First-principles data

- lime (CaO): HSE06@PBE calculated bandgap 5.6 eV [measured: band gap = 6.9 eV (rocksalt)]
- ZnTe in F-43m, +3.6% biaxial strain in the (001) plane, other dimensions held: PBE (remark: doubtful) average high-frequency dielectric constant 9.829 [measured: unstrained ZnTe (F-43m): electronic permittivity = 7.28]